{"compound": "orthorhombic AgGaSSe", "space_group": "I2_12_12_1, No. 24", "method": "GGA-PBEsol", "volume [Å^3/atom]": 23}
{"compound": "rhombohedral Cu3TaS3Te", "space_group": "R3m, No. 160", "method": "BEEF-vdW", "volume [Å^3/atom]": 23}
{"compound": "B19 TiAu", "system": "(100) in-plane biaxial strain of -1%", "method": "PET-OMat-S (machine-learned potential)", "volume [Å^3/atom]": 17, "expt.": "unstrained TiAu (Pm-3m): volume = 17.23 Å³/atom (diffraction)"}
{"compound": "In2ZnGeN4", "space_group": "I-4", "method": "GGA-PBEsol", "volume [Å^3/atom]": 13}
{"compound": "tetragonal PtPdSi4", "space_group": "P4/mmm, No. 123", "system": "pressurized to 10 GPa", "method": "HSE06 hybrid DFT", "volume [Å^3/atom]": 15}
{"compound": "tetragonal Ti4C5", "space_group": "I4/m, No. 87", "method": "HSE06 hybrid DFT", "volume [Å^3/atom]": 11}
{"compound": "tetragonal SnSi5", "space_group": "I-4m2, No. 119", "system": "pressurized to 4.5 GPa", "method": "DFT-LDA", "volume [Å^3/atom]": 21}
{"compound": "Sc3RuPt2", "space_group": "C2/m", "method": "r2SCAN meta-GGA", "volume [Å^3/atom]": 17}
{"compound": "tetragonal Sc6Os3RuAu2", "space_group": "I4mm, No. 107", "method": "r2SCAN+SOC", "volume [Å^3/atom]": 17}
{"compound": "triclinic CsSnS3", "space_group": "P-1, No. 2", "method": "r2SCAN meta-GGA", "volume [Å^3/atom]": 32}
{"compound": "tetragonal SnHg4Se4Te", "space_group": "I-4m2, No. 119", "method": "GGA-PBEsol", "volume [Å^3/atom]": 32}
{"compound": "hexagonal MoS3 (molybdenum trisulfide)", "space_group": "P6_3, No. 173", "method": "HSE06 hybrid DFT", "volume [Å^3/atom]": 21}
{"compound": "monoclinic HfSe2Br2", "space_group": "C2/m, No. 12", "method": "rVV10", "volume [Å^3/atom]": 28}
{"compound": "Hf2Ti2O", "space_group": "P4/mmm", "method": "r2SCAN meta-GGA", "volume [Å^3/atom]": 16}
{"compound": "cubic Be5Pt", "space_group": "F-43m, No. 216", "method": "GGA-PBEsol", "volume [Å^3/atom]": 9}
{"compound": "tetragonal Cs2ZnF5", "space_group": "P4/mmm, No. 123", "method": "MS-B86bl", "volume [Å^3/atom]": 24}
{"compound": "rhombohedral LaIrH6", "space_group": "R-3m, No. 166", "method": "MACE-MPA-0 (machine-learned potential)", "volume [Å^3/atom]": 10}
{"compound": "orthorhombic Y2Zr2PbSb", "space_group": "Imma, No. 74", "method": "HSE12s", "volume [Å^3/atom]": 26}
{"compound": "tetragonal Zr3MoRu2", "space_group": "P4/mmm, No. 123", "method": "DFT-LDA", "volume [Å^3/atom]": 17}
{"compound": "GaAl2BN4", "space_group": "I-42m", "system": "-3% biaxial strain in the (001) plane", "method": "PBEsol+D3(BJ)", "volume [Å^3/atom]": 9}
{"compound": "CsTl2NbSe4", "space_group": "I-42m", "method": "PET-MAD-S 1.6 (machine-learned potential)", "volume [Å^3/atom]": 34}
{"compound": "orthorhombic SrYAuS3", "space_group": "Cmcm, No. 63", "method": "MACE-MPA-0 (machine-learned potential)", "volume [Å^3/atom]": 23}
{"compound": "cubic Mg2Si (magnesium silicide)", "space_group": "Fm-3m, No. 225", "system": "(001) in-plane biaxial strain of -1%", "method": "HSE06 hybrid DFT", "volume [Å^3/atom]": 21, "expt.": "unstrained Mg2Si (Fm-3m): volume = 21.22 Å³/atom (diffraction)"}
{"compound": "Al5Sb3Se3", "space_group": "Pmm2", "method": "GGA-PBEsol", "volume [Å^3/atom]": 28}